{"compound": "CuZr", "space_group": "P4/nmm", "method": "MACE-MPA-0 (machine-learned potential)", "formation enthalpy [eV/atom]": -0.14}
{"compound": "WC-type NNb", "space_group": "P-6m2", "expt.": "NNb (hexagonal epsilon-NNb, P63/mmc): bulk modulus 373.3 GPa (ceramic, 300 K, ultrasonic interferometry)", "method": "PET-OMAD-S (machine-learned potential)", "compression modulus [GPa]": 296}